DFT results

Task: estimate the rVV10 result for CdI2-type vanadium diiodide (+1.5% uniaxial strain along [1-100]).
Answer: volume 32.5 Å³/atom

Task: estimate the r2SCAN meta-GGA result for TiPdAl (space group P63/mmc) (+1% biaxial strain in the (0001) plane).
Answer: volume 15.4 Å³/atom

Task: estimate the r2SCAN-L result for AgIn4Ni (space group P4/mmm) (at 1.5 GPa).
Answer: volume 21.7 Å³/atom

Q: What does r2SCAN meta-GGA give for AsGa3NP (space group Imm2)?
A: The volume is 17.6 Å³/atom.

Task: estimate the DFT (PBEsol) result for LiTi (space group P4/nmm).
Answer: volume 18.1 Å³/atom

Task: estimate the r2SCAN meta-GGA result for Al4LaY (space group F-43m).
Answer: volume 21.4 Å³/atom

Task: estimate the AM05 result for Mg2O3Zn (space group I4/mmm) (-1.2% uniaxial strain along [110]).
Answer: volume 9.6 Å³/atom

Q: What does HSEsol give for C3HfTaW (space group Imm2)?
A: The volume is 10.9 Å³/atom.

Task: estimate the HISS+SOC result for BrClI2La4O4 (space group I4mm).
Answer: volume 24.4 Å³/atom

Q: What does HSE06 hybrid DFT give for HgNi (space group Pm-3m)?
A: The volume is 15.1 Å³/atom.
Experiment gives HgNi (P4/mmm) a volume of 13.99 Å³/atom (diffraction).

Task: estimate the HSE06 hybrid DFT result for HfPt2Ga (space group P63/mmc) (+0.75% biaxial strain in the (11-20) plane).
Answer: volume 17.2 Å³/atom

Task: estimate the r2SCAN meta-GGA result for Li3S3ScTe3Y2 (space group P31m).
Answer: volume 25.7 Å³/atom

Q: What does MACE-MPA-0+D3(BJ) (machine-learned potential) give for BBiCa3O3 (space group P6_3/mmc)?
A: The volume is 18.1 Å³/atom.

Task: estimate the r2SCAN meta-GGA result for BaF5Lu (space group P4/mmm).
Answer: volume 13.7 Å³/atom

Q: What does r2SCAN meta-GGA give for As2BiGaIn2 (space group Cm)?
A: The volume is 29.4 Å³/atom.

Task: estimate the MACE-MPA-0 (machine-learned potential) result for barium peroxide (space group I4_1/amd).
Answer: volume 30.3 Å³/atom
As measured, BaO2 (I4/mmm) has a volume of 16.52 Å³/atom (diffraction).

Task: estimate the SevenNet-0 (machine-learned potential) result for O4ScSr2 (space group I4/mmm).
Answer: volume 15.5 Å³/atom

Q: What does PET-OMat-S (machine-learned potential) give for AlGaS3 (space group Cc) (+1% uniaxial strain along [001])?
A: The volume is 22.9 Å³/atom.

Task: estimate the DFT (PBEsol) result for PdTi5 (space group Cmmm).
Answer: volume 16.0 Å³/atom

Task: estimate the WC result for AgAlGeS4 (space group I-4).
Answer: volume 21.4 Å³/atom

Task: estimate the MACE-MPA-0 (machine-learned potential) result for Hf3NiIr2Cu3Al3 (space group Imm2).
Answer: volume 15.1 Å³/atom

Task: estimate the r2SCAN meta-GGA result for PPtY (space group P-6m2).
Answer: volume 19.0 Å³/atom

Q: What does rVV10 give for Sn3SSe3Te2 (space group P3m1)?
A: The volume is 28.4 Å³/atom.

Q: What does PET-OMat-S+D3(BJ) (machine-learned potential) give for AgCdLaSb2 (space group P3m1) (at 2 GPa)?
A: The volume is 26.9 Å³/atom.